DFT results

At the DFT-HSE06 level, Cs₂NaFeF₆ in Fm-3m, cubic shows a mass per unit volume of 4.472 g/cm3, a mean nearest-neighbor separation of 2.239 Å, a unit-cell parameter a of 8.799 Å and a ⟨d⟩ from the Fe site to its 6 NNs of 1.958 Å. In experiments on it, a = 8.739 Å (cubic elpasolite, high-pressure form). According to AM05, rhodium (biaxial ε∥ = -2%, (110) plane) has a D(E) averaged from about 0.2 eV below to about 0.2 eV above EF of 1.228 states/eV per atom, an average electron speed at the Fermi level of 6.358 10⁵ m/s, an elastic strain energy of 23.03 meV/atom and a mean in-plane stress (negative in compression) of -13.73 GPa. At the r2SCAN+D4 level, AgAl₃P₂Se₂ in P-4m2, tetragonal shows an atomic volume of 22 Å³/atom. According to BLYP, strontium hexafluorotitanate in R-3m, rhombohedral (remark: doubtful: it includes the strain energy of another functional's geometry) has a formation energy from the elements of -3.8 eV/atom. At the DFT-PBEsol level, InAlNAs in Pmm2, orthorhombic shows an atomic volume of 18 Å³/atom. At the EAM (force field) level, Zr5Ta in P-62m (remark: without LO-TO splitting) shows a highest-frequency Γ mode without LO–TO splitting of 198 cm⁻¹. At the SevenNet-l3i5 (machine-learned potential) level, BaAgAlGa₂ in Imm2, orthorhombic shows a formation energy from the elements of -0.4 eV/atom. At the SOGGA level, Sc₄PdNi₃ in R-3m, rhombohedral (biaxial ε∥ = -1%, (0001) plane) shows a D(E) averaged from about 0.2 eV below to about 0.2 eV above EF of 0.670 states/eV per atom, an elastic strain energy of 2.119 meV/atom and a mean in-plane stress (negative in compression) of -2.100 GPa. According to DFT-PBEsol, Mn3WO8 in P2 (remark: not the ground state) has a formation energy from the elements of -1.9 eV/atom. According to rSCAN, In2Sb4O8BrCl in I4/mmm has an atomic volume of 15 Å³/atom. At the PBEsol+DMFT level, Sr₂RuPt₃Si₄ in P-4m2, tetragonal shows a highest long-lived on-site d-electron moment in the paramagnetic (PM) phase of 0.016 μB, a maximum short-time (τ = 0) d-shell moment of 1.410 μB and a quasiparticle mass enhancement of 1.021. At the PET-OMat-S (machine-learned potential) level, SnTiPtSe₆ in P-31c, trigonal (remark: doubtful: it includes the strain energy of another functional's geometry) shows an energy relative to the ordered P312 structure of -4.003 meV/atom. At the DFT-PBEsol level, La₃Mg₄Y in P4/mmm, tetragonal shows a formation energy from the elements of -0.1 eV/atom. According to DFT-r2SCAN, wolframite-type nickel molybdate (under uniaxial strain of +1.6% in the [010] direction, other dimensions fixed) has a maximum atom-resolved spin moment of 1.648 μB, an elastic strain energy of 1.820 meV/atom and a σ_uniaxial (tensile > 0) of 3.854 GPa. When unstrained NiMoO4 (C2/m) is measured, the ordered moment is 1.62 μB (for Ni, 1.5 K, neutron powder diffraction). According to DFT-r2SCAN, WFe₃Ni₄ in I4/mmm, tetragonal (at 2 gigapascals) has a D(E) averaged from about 0.2 eV below to about 0.2 eV above EF of 0.608 states/eV per atom, a spin polarisation near the Fermi level of -17.58 % and a maximum atom-resolved spin moment of 2.947 μB. According to MACE-MPA-0 (machine-learned potential), Sc₂TiBiO₆ in R3, rhombohedral has a wavenumber of the lowest-lying optical phonon at the Brillouin zone centre (negative if imaginary) of 66.11 cm⁻¹. At the MACE-MPA-0 (machine-learned potential) level, CdCr2Te4 in Fd-3m shows an atomic volume of 29 Å³/atom. According to DFT-PBEsol, TiVO₄ in Pmc2₁, orthorhombic (biaxial ε∥ = +1.5%, (001) plane) has a net spin moment of 0.2 Bohr magnetons per atom. According to TASK, BeZn₃SeTe₃ in Amm2, orthorhombic has a reciprocal of the direction-averaged inverse hole effective mass of 0.303 m_0. According to r2SCAN0, Ge₃Si₃N₈ in P-6, hexagonal has a calculated minimum vertical band gap of 5.887 eV. According to rev-vdW-DF2, SbP₅ in Cm, monoclinic (biaxial ε∥ = -4.5%, (001) plane) has a D(E) averaged from about 0.2 eV below to about 0.2 eV above EF of 0.249 states/eV per atom, an elastic strain energy of 34.93 meV/atom and a mean in-plane stress (negative in compression) of -6.000 GPa. According to DFT-r2SCAN, Co₂PdPt₂ in C2/m, monoclinic has a D(E) averaged from about 0.2 eV below to about 0.2 eV above EF of 0.853 states/eV per atom, a spin polarisation near the Fermi level of -68.11 % and a maximum atom-resolved spin moment of 2.116 μB. At the MS0 level, RhAu4 in Immm shows a D(E) averaged from about 0.2 eV below to about 0.2 eV above EF of 0.789 states/eV per atom. At the DFT (LDA) level, Pt₃S₃TeSe₂ in Cm, monoclinic shows a calculated Eg of 0.0 eV.